Crystal; Space group; Case; Method; Remark; Result; experiment
alpha-BeO; -; -2% (10-10) biaxial strain; PET-OMAD-S+D3(BJ) (machine-learned potential); -; V/N 7 Å³/atom; unstrained BeO (P63mc): volume 6.90 Å³/atom (diffraction)
AuBa₂Cu; Fm-3m; -; SCAN; -; E_form -0.4 eV atom⁻¹; -
MoS₆TiW; P3m1; -; GFN1-xTB (tight binding); "doubtful: it relaxed to a cell whose proportions differ from the given one's by over 8%; without LO-TO splitting"; top zone-centre optical mode 437 cm⁻¹; -
As₂Ti; P6₄22; -; PET-OMat-S (machine-learned potential); -; lowest Γ-point phonon frequency excluding acoustic modes (imaginary reported as negative) 90.01 cm⁻¹; -
MoS₄W; R3m; -; rVV10; -; E_form -0.9 eV atom⁻¹; -
Ir₂Mg₄Sc₃Y; Amm2; -1.5% (010) biaxial strain; PBEsol; -; "DOS within ~0.2 eV of EF 0.534 states/eV per atom; E_strain 2.174 meV per atom; mean in-plane stress (negative in compression) -1.154 GPa"; -
BaSrSn4As4; P2/m; -; LDA; -; calculated band gap Eg 0.0 eV; -
CuAl2-type FeGe₂; -; ε_[001] = -1.6%, uniaxial; PBEsol+SOC; -; net magnetization 0.4 μ_B/atom; -
SSe₂TeZn₄; Amm2; -; PBEsol; doubtful; total (electronic + ionic) dielectric constant 11; -
Al₃AsP₂; P3m1; -; PET-OMat-S (machine-learned potential); -; V/N 22 Å³/atom; -
As₄Zr₃; I-43d; -; PET-OMat-S (machine-learned potential); -; K0 111 GPa; -
RbLiMgS2; I-4m2; -; PBEsol; -; E_form -1.4 eV atom⁻¹; -
Al₂B₄N₅Sb; R3; -; PET-OMAD-S (machine-learned potential); -; K0 181 GPa; -
Cu₂GaNi₂Zr; Imm2; -; PET-OMat-S (machine-learned potential); doubtful: the cell and its end members may not have kept one structure; mixing enthalpy with respect to F-43m ZrNi₄Ga and F-43m ZrCu₄Ga -30.18 meV per atom; -
Ca₄Co₂N₄NiPt; Fmmm; -; OFR2; -; V/N 15 Å³/atom; -
Ga2TaAsO8; Cmmm; -3.6% biaxial strain in the (010) plane; DSH+SOC; -; calculated band gap Eg 4.9 eV; -
SSe₂Sn₅Te₂; R3m; -; PBEsol; -; V/N 28 Å³/atom; -
HfFe4Pd; F-43m; +6.75% shear strain between [110] and [001]; PBEsol; -; calculated band gap Eg 0.0 eV; -
AsInLi; P-3m1; -; PET-OMat-S (machine-learned potential); -; "elastic constant C44 22.56 GPa; ν_VRH 0.237; longitudinal sound speed in the polycrystalline material 3.912 km s⁻¹; aggregate shear-wave velocity VS 2.296 km s⁻¹; ΘD (elastic) 264.3 K"; -
Al₄NbTi₃; Pm; -; HSE06; -; V/N 16 Å³/atom; -
KHg2InSe4; I222; +1.5% shear strain between [100] and [010]; PBEsol; -; "E_strain 0.282 meV per atom; τ_shear 0.201 GPa"; -
BNiRh₂Y; P4/mmm; ε_[100] = -1%, uniaxial; LAK; -; calculated band gap Eg 0.0 eV; -
GeSc₂Te; P6₃/mmc; -; r2SCAN+SOC; -; E_form -1.2 eV atom⁻¹; -
BiGaO₆Zn₂; R3; -; PBEsol; -; V/N 11 Å³/atom; -